Computed values

Q: What does HSE give for MgMn4Te5 in No. 139?
A: The theoretical direct band gap is 1.10 eV and the theoretical E_g (with SOC) is 0.68 eV.

Q: What does r2SCAN+U give for CaFeO2 in R-3m?
A: The theoretical direct band gap is 2.96 eV.

Q: What does HSE give for CaLaYPo4 in No. 8?
A: The theoretical direct band gap is 1.70 eV.

Q: What does r²SCAN give for Ba2Si(BF4)2F6 in P1?
A: The theoretical direct band gap is 8.97 eV.

Task: estimate the HSE result for La4Tc3O10(OH)4 in No. 5.
Answer: theoretical direct band gap 2.83 eV

Q: What does HSE give for K3CrH7 in No. 42?
A: The theoretical direct band gap is 4.64 eV.

Task: estimate the r2SCAN+U result for Ca3ZnCoO6 in No. 9.
Answer: theoretical direct band gap 0.92 eV

Q: What does HSE give for SrLaCu2O4 in Pmma?
A: The theoretical direct band gap is 2.80 eV, the calculated density is 5.76 g/cm³ and the decomposition energy (negative if stable) is 73 meV/atom.

Q: What does HSE give for Nb2O2BrF5 in P-1?
A: The theoretical direct band gap is 2.25 eV.

Task: estimate the r²SCAN result for Yb2MoN4 in No. 70.
Answer: theoretical direct band gap 0.15 eV

Q: What does r²SCAN give for K4ZnTe3 in No. 26 (spin polarization neglected)?
A: The theoretical direct band gap is 2.41 eV.

Task: estimate the r2SCANh result for SrTa3O6 in Immm.
Answer: theoretical direct band gap 0.44 eV and calculated density 9.73 g/cm³

Q: What does r2SCANh give for Mg3W2H18 in No. 167?
A: The theoretical direct band gap is 5.42 eV, the calculated density is 4.05 g/cm³ and the decomposition energy (negative if stable) is -4 meV/atom.

Task: estimate the HSE result for TiMoO4F2 in No. 11.
Answer: theoretical direct band gap 4.16 eV

Task: estimate the r2SCAN+rVV10 result for YBiIrO5 in P21/c.
Answer: theoretical direct band gap 0.22 eV

Task: estimate the HSE result for Cs2Se in P42/mnm.
Answer: theoretical direct band gap 1.91 eV

Task: estimate the HSE result for BaCuGaP2 in No. 14.
Answer: theoretical direct band gap 0.78 eV and calculated density 5.35 g/cm³

Task: estimate the HSE result for Zr3Pt4Sb4 in No. 8.
Answer: theoretical direct band gap 1.22 eV

Task: estimate the HSE result for MgAl2TeSe3 in No. 160.
Answer: theoretical direct band gap 1.98 eV

Q: What does B3LYP give for MgTa2N4 in No. 122?
A: The theoretical direct band gap is 2.25 eV, the theoretical E_g (with SOC) is 2.19 eV, the calculated density is 8.39 g/cm³ and the decomposition energy (negative if stable) is 39 meV/atom.

Q: What does HSE give for K9MnGa4O10(OH)4F4 in No. 21?
A: The theoretical direct band gap is 1.17 eV and the theoretical E_g (with SOC) is 1.17 eV.

Q: What does HSE give for Rb6Ba2CaI12 in No. 148?
A: The theoretical direct band gap is 4.63 eV.

Task: estimate the HSE result for NiAl2SiO6 in R3.
Answer: theoretical direct band gap 6.26 eV, calculated density 4.64 g/cm³ and decomposition energy (negative if stable) 115 meV/atom

Q: What does HSE give for BaZrN2 in No. 122?
A: The theoretical direct band gap is 3.14 eV.
In the lab, BaZrN2 (P4/nmm) shows a smallest direct gap of 1.99 eV (298 K, diffuse reflectance).

Task: estimate the r2SCAN+U result for VO2 (vanadium dioxide) in No. 31.
Answer: theoretical direct band gap 0.93 eV

Task: estimate the r2SCAN+rVV10 result for Si3As2S3 in P1.
Answer: theoretical direct band gap 1.33 eV

Q: What does HSE give for ScF3 (scandium trifluoride) in No. 163?
A: The theoretical direct band gap is 9.14 eV.

Task: estimate the HSE result for Mn2Fe2Tc2O9 in No. 165.
Answer: theoretical direct band gap 1.91 eV

Task: estimate the r2SCAN+rVV10 result for Sc2SnS4 in No. 12.
Answer: theoretical direct band gap 1.14 eV

Task: estimate the HSE result for zinc-blende lithium chloride.
Answer: theoretical direct band gap 7.45 eV
As measured, LiCl (NaCl structure, Fm-3m) has a band gap of 9.5 eV (approximate value).

Task: estimate the HSE result for Ba2SrWO6 in No. 148.
Answer: theoretical direct band gap 4.50 eV, theoretical E_g (with SOC) 4.48 eV, calculated density 6.76 g/cm³ and decomposition energy (negative if stable) -36 meV/atom

Q: What does HSE give for K2MnTe2 in No. 72?
A: The theoretical direct band gap is 3.42 eV.